First-principles data

| compound | space group | method | remark | result | lab value |
|---|---|---|---|---|---|
| LiMnFeF$_{6}$ | P312, No. 149 | r2SCAN+U | - | largest local moment 4.26 μ_B; magnetization 0.00 T; min(E$_{non}$-FM) − E$_{FM}$ -76.9 meV per magnetic atom | - |
| Cs5GdSe4 | Pmmn | DFT-PBE | - | largest local moment 6.93 μ_B; magnetization 0.16 T; min(E$_{non}$-FM) − E$_{FM}$ 0.0 meV per magnetic atom | - |
| V$_{5}$O$_{6}$ | C2/m, No. 12 | DFT (r2SCAN) | - | largest local moment 1.81 μ_B; magnetization 0.00 T; min(E$_{non}$-FM) − E$_{FM}$ -281 meV per magnetic atom | - |
| MnPtBeGa | I$\bar{4}$m2, No. 119 | DFT (r2SCAN) | - | largest local moment 3.65 μ_B; magnetization 0.00 T; Fermi-level spin polarization magnitude 0.0 %; min(E$_{non}$-FM) − E$_{FM}$ -52.5 meV per magnetic atom | - |
| Mn$_{4}$CrS$_{5}$ | I$\bar{4}$, No. 82 | r2SCAN+rVV10 | - | largest local moment 4.10 μ_B; magnetization 0.00 T; min(E$_{non}$-FM) − E$_{FM}$ -169 meV per magnetic atom | - |
| NiMnSe$_{3}$ | P2$_{1}$/c, No. 14 | r2SCAN+rVV10 | - | largest local moment 4.35 μ_B; magnetization 0.00 T; min(E$_{non}$-FM) − E$_{FM}$ -24.8 meV per magnetic atom | - |
| Sr$_{4}$CoFeN$_{4}$ | Cm, No. 8 | DFT (r2SCAN) | - | largest local moment 2.46 μ_B; magnetization 0.00 T; min(E$_{non}$-FM) − E$_{FM}$ -179 meV per magnetic atom | - |
| Fe$_{3}$F$_{8}$ | C2/m, No. 12 | r2SCAN+U | - | largest local moment 4.01 μ_B; magnetization 0.50 T; min(E$_{non}$-FM) − E$_{FM}$ -34 meV per magnetic atom | - |
| ZrCo$_{2}$Al$_{5}$ | I4/mmm, No. 139 | DFT (r2SCAN) | - | largest local moment 0.28 μ_B; magnetization 0.05 T; Fermi-level spin polarization magnitude 18 %; min(E$_{non}$-FM) − E$_{FM}$ 3 meV per magnetic atom | - |
| TlMn$_{3}$GaO$_{8}$ | R$\bar{3}$m, No. 166 | r2SCAN+rVV10 | - | largest local moment 2.55 μ_B; magnetization 0.00 T; min(E$_{non}$-FM) − E$_{FM}$ -1 meV per magnetic atom | - |
| U$_{3}$Pt$_{3}$Ga$_{8}$ | C2/m, No. 12 | DFT (r2SCAN) | - | largest local moment 2.56 μ_B; magnetization 0.00 T; Fermi-level spin polarization magnitude 0.0 %; min(E$_{non}$-FM) − E$_{FM}$ -37 meV per magnetic atom | - |
| Li$_{2}$CrCl$_{4}$ | Cmce, No. 64 | r2SCAN+U | the magnetic order is undecided | largest local moment 3.47 μ_B; magnetization 0.34 T; min(E$_{non}$-FM) − E$_{FM}$ 0.3 meV per magnetic atom | - |
| Ti$_{5}$MoSb$_{2}$ | P$\bar{4}$m2, No. 115 | DFT (r2SCAN) | - | largest local moment 0.57 μ_B; magnetization 0.32 T; Fermi-level spin polarization magnitude 47 %; min(E$_{non}$-FM) − E$_{FM}$ 11 meV per magnetic atom | - |
| AgCuFe$_{2}$Te$_{4}$ | I$\bar{4}$2m, No. 121 | DFT (r2SCAN) | - | largest local moment 3.38 μ_B; magnetization 0.00 T; min(E$_{non}$-FM) − E$_{FM}$ -312 meV per magnetic atom | - |
| manganese orthovanadate | C2/m, No. 12 | DFT (r2SCAN) | - | largest local moment 4.03 μ_B; magnetization 1.27 T; min(E$_{non}$-FM) − E$_{FM}$ 11 meV per magnetic atom | Mn3V2O8 (Cmce): ordered moment 4 μB (for Mn, 3.04 K, neutron powder diffraction) |
| manganese carbodiimide | Pnnm, No. 58 | DFT (r2SCAN) | - | largest local moment 4.23 μ_B; magnetization 0.00 T; min(E$_{non}$-FM) − E$_{FM}$ -71 meV per magnetic atom | - |